DFT results

With PET-MAD-S 1.6 (machine-learned potential), we obtain for Mo4Ag in Fmmm (remark: without LO-TO splitting) a highest Γ-point phonon frequency of 227 cm-1.
Calculations on γ-copper(I) bromide (biaxially strained by +2% in the (111) plane) with DFT-PBE (remark: without LO-TO splitting) yield a highest Γ-point phonon frequency of 112 cm-1. Experiment gives unstrained CuBr (F-43m) a highest zone-centre phonon of 135 cm⁻¹ (77 K, inelastic neutron scattering).
Calculations on ordered Hf₀.₅Ti₀.₅N in P4/mmm with PET-OMat-S (machine-learned potential) (remark: without LO-TO splitting) yield a highest Γ-point phonon frequency of 533 cm-1.
Calculations on ordered Ba₀.₇₅Sr₀.₂₅Te in Pm3̄m (-1% uniaxial strain parallel to [110]) with DFT-PBEsol (remark: without LO-TO splitting) yield a highest Γ-point phonon frequency of 113 cm-1.
With PET-MAD-S 1.6 (machine-learned potential), we obtain for zinc-blende SiGe in F-43m (remark: without LO-TO splitting) a highest Γ-point phonon frequency of 411 cm-1. Experiment gives Si0.5Ge0.5 (diamond-type random alloy, Fd-3m) a highest zone-centre phonon of 490 cm⁻¹ (film, 300 K, Raman scattering).
With PET-OMat-S (machine-learned potential), we obtain for Ag2CuSn in Fm-3m (remark: without LO-TO splitting) a highest Γ-point phonon frequency of 134 cm-1.
With SevenNet-0 (machine-learned potential), we obtain for In₂GeSiO₇ in Cm (remark: without LO-TO splitting) a highest Γ-point phonon frequency of 1033 cm-1.
With DFT-PBE, we obtain for rock-salt NaF in Fm-3m (remark: doubtful; without LO-TO splitting) a highest Γ-point phonon frequency of 237 cm-1. Measurements on it find a highest zone-centre phonon of 250.5 cm⁻¹.
Calculations on Sc2InAl2N5 in R-3m with DFT (r2SCAN) (remark: without LO-TO splitting) yield a highest Γ-point phonon frequency of 734 cm-1.
With PBE+D3(BJ), we obtain for lithium hydroxide (LiOH) in P4/nmm (+1.5% uniaxial strain parallel to [100]) (remark: without LO-TO splitting) a highest Γ-point phonon frequency of 3779 cm-1. In experiments on unstrained LiOH (P4/nmm), the highest zone-centre phonon is 3678 cm⁻¹ (powder, infrared absorption).
With PET-OMAD-S (machine-learned potential), we obtain for stannite copper cadmium tin selenide (biaxially strained by -1.6% in the (001) plane) (remark: without LO-TO splitting) a highest Γ-point phonon frequency of 225 cm-1.
With DFT-PBEsol, we obtain for α-MoB2 in P6/mmm (+0.75% shear strain between [0001] and [11-20]) (remark: doubtful: differences from other cells or methods may come from unequal k-meshes, smearings or other settings; without LO-TO splitting) a highest Γ-point phonon frequency of 850 cm-1.
With SevenNet-0 (machine-learned potential), we obtain for CuCo₂O₃ in I4/mmm (remark: not the ground state; doubtful: it relaxed to a cell whose proportions differ from the given one's by over 8%; without LO-TO splitting) a highest Γ-point phonon frequency of 327 cm-1.
Calculations on ZrGeN2 in R-3m with MACE-MPA-0 (machine-learned potential) (remark: without LO-TO splitting) yield a highest Γ-point phonon frequency of 526 cm-1.
Calculations on WTiV₂O₈ in P2/m with MACE-MPA-0 (machine-learned potential) (remark: without LO-TO splitting) yield a highest Γ-point phonon frequency of 677 cm-1.
Calculations on RbInZr₂O₆ in I4̄2m (under an applied pressure of 6 GPa) with revPBE (remark: without LO-TO splitting) yield a highest Γ-point phonon frequency of 771 cm-1.
Calculations on ThBiSe in P4/nmm with DFT (r2SCAN) (remark: without LO-TO splitting) yield a highest Γ-point phonon frequency of 155 cm-1.
With optB88-vdW, we obtain for ReSSe in P3̄m1 (remark: without LO-TO splitting) a highest Γ-point phonon frequency of 371 cm-1.
Calculations on VZn₃ in Pm3̄m (biaxially strained by -1.5% in the (001) plane) with WC (remark: without LO-TO splitting) yield a highest Γ-point phonon frequency of 307 cm-1.
Calculations on WNi in P4/mmm with DFT (r2SCAN) (remark: without LO-TO splitting) yield a highest Γ-point phonon frequency of 224 cm-1.
Calculations on θ-aluminum oxide in C2/m (shear strain of +2.25% between the [001] and [010] directions) with rigid-ion Morse (force field) (remark: without LO-TO splitting) yield a highest Γ-point phonon frequency of 933 cm-1. When unstrained Al2O3 (corundum, R-3c) is measured, the highest zone-centre phonon is 751 cm⁻¹ (ceramic, Raman backscattering).
Calculations on Mn₃RhN in Pm3̄m (under an applied pressure of 3 GPa) with DFT-PBE (remark: without LO-TO splitting) yield a highest Γ-point phonon frequency of 572 cm-1.
With DFT (r2SCAN), we obtain for Cu₂CdTiSe₄ in I4̄2m (remark: without LO-TO splitting) a highest Γ-point phonon frequency of 326 cm-1.
Calculations on an isolated sheet of GeSb₂S₂Te₂ (in-plane ε_xx = ε_yy = +0.8%) with rVV10 (remark: without LO-TO splitting) yield a highest Γ-point phonon frequency of 226 cm-1.
Calculations on NbMo₂ in P3̄m1 (biaxially strained by +1.2% in the (0001) plane) with DFT (r2SCAN) (remark: without LO-TO splitting) yield a highest Γ-point phonon frequency of 230 cm-1.
With DFT (LDA), we obtain for ordered Ge₀.₈₇₅Si₀.₁₂₅ in Pmm2 (biaxially strained by -1.5% in the (100) plane) (remark: without LO-TO splitting) a highest Γ-point phonon frequency of 407 cm-1.
Calculations on Mg2SnGeO6 in R3 with DFT-PBE (remark: without LO-TO splitting) yield a highest Γ-point phonon frequency of 665 cm-1.
With DFT-PBE, we obtain for cubic strontium stannate (remark: without LO-TO splitting) a highest Γ-point phonon frequency of 653 cm-1.
With MACE-MPA-0+D3(BJ) (machine-learned potential), we obtain for ordered Hf₀.₂₅Zr₀.₇₅O₂ in Cm (remark: without LO-TO splitting) a highest Γ-point phonon frequency of 790 cm-1.
With DFT-PBEsol, we obtain for cubic antiperovskite Ca₃NSb (remark: without LO-TO splitting) a highest Γ-point phonon frequency of 317 cm-1.
With MACE-MPA-0 (machine-learned potential), we obtain for diamond cubic silicon in Fd3̄m (remark: without LO-TO splitting) a highest Γ-point phonon frequency of 424 cm-1. Experimentally, it has a highest zone-centre phonon of 519.5 cm⁻¹ (diamond, Raman).
Calculations on ordered InP₀.₇₅As₀.₂₅ in P4̄m2 with DFT-PBE (remark: without LO-TO splitting) yield a highest Γ-point phonon frequency of 310 cm-1.